First-principles data

Crystal	Symmetry	System	Theory	Remark	Result	measured
HfPt4S10	No. 12	-	GW (G0W0@r2SCAN)	-	computed band gap 1.6 eV	-
niobium diarsenide (NbAs2)	No. 181	-	r2SCAN	-	volume 17 Å³ per atom	NbAs2 (C2/m): volume 18.01 Å³/atom (295 K, diffraction)
cobalt sulfarsenide (CoAsS)	No. 31	strained +1.2% in shear between [010] and [001]	PBEsol	without LO-TO splitting	highest zone-center phonon frequency 404 cm⁻¹	-
AlY2Sc	No. 123	-	PET-MAD-S 1.6 (machine-learned potential)	doubtful: it relaxed to a cell whose proportions differ from the given one's by over 8%; without LO-TO splitting	highest zone-center phonon frequency 238 cm⁻¹	-
strontium bromide (SrBr2)	No. 225	keeping the BaBr2 lattice	PET-OMAD-S (machine-learned potential)	without LO-TO splitting	highest zone-center phonon frequency 89 cm⁻¹	-
HfTiN2O	No. 107	-	r2SCAN	without LO-TO splitting	highest zone-center phonon frequency 809 cm⁻¹	-
Ba2SiAl	No. 160	-	HISS	-	computed band gap 0.0 eV	-
TiSiC2	No. 160	-	PBEsol	without LO-TO splitting	highest zone-center phonon frequency 755 cm⁻¹	-